First-principles data

SevenNet-l3i5 (machine-learned potential) predicts that AgFeAs (P4/nmm) (remark: doubtful: it relaxed to a cell whose proportions differ from the given one's by over 8%) has a ΔE_f of -0.01 eV atom⁻¹.
PET-OMat-S+D3(BJ) (machine-learned potential) predicts that 4H-GaSe has a ΔE_f of -0.56 eV atom⁻¹. Experimentally, GaSe (P-6m2) has a formation enthalpy of -159 kJ/mol (298 K).
PBEsol predicts that Hf4Zr6AlVN12 (No. 5) has a ΔE_f of -1.74 eV atom⁻¹.
MACE-MPA-0 (machine-learned potential) predicts that RuCuAl4 (No. 166) has a ΔE_f of -0.28 eV atom⁻¹.
PET-MAD-S 1.6+D3(BJ) (machine-learned potential) gives TiSn4S10 (No. 12) a ΔE_f of -0.78 eV atom⁻¹.
LDA gives CdHg4Te5 (No. 160) (remark: doubtful: it includes the strain energy of another functional's geometry) a ΔE_f of -0.19 eV atom⁻¹.
PBEsol gives HfTi2N3 (Immm) a ΔE_f of -1.94 eV atom⁻¹.
PET-OMat-S+D3(BJ) (machine-learned potential) gives Si2GeN4 (P21/m) a ΔE_f of -0.91 eV atom⁻¹.
optB88-vdW gives Ga2TeSe (No. 186) (remark: doubtful: it includes the strain energy of another functional's geometry) a ΔE_f of -0.43 eV atom⁻¹.
MACE-MPA-0 (machine-learned potential) gives TaW (No. 12) a ΔE_f of -0.07 eV atom⁻¹.
LDA gives NiPdCo4S8 (F-43m) a ΔE_f of -0.69 eV atom⁻¹.
MACE-MPA-0 (machine-learned potential) gives Li4Mg3Hg (No. 229) a ΔE_f of -0.15 eV atom⁻¹.
rSCAN gives W3Ti2SiC6 (No. 189) (remark: doubtful: it includes the strain energy of another functional's geometry) a ΔE_f of -0.20 eV atom⁻¹.
PBEsol gives rock-salt CsBr (No. 225) a ΔE_f of -1.91 eV atom⁻¹. When CsBr (Pm-3m) is measured, the formation enthalpy is -405.8 kJ/mol (298.15 K, evaluated thermochemical data).
PET-MAD-S 1.6 (machine-learned potential) predicts that In4Sb3P (No. 215) has a ΔE_f of -0.24 eV atom⁻¹.
PET-OMAD-S (machine-learned potential) predicts that Ga2PSb (No. 156) has a ΔE_f of -0.19 eV atom⁻¹.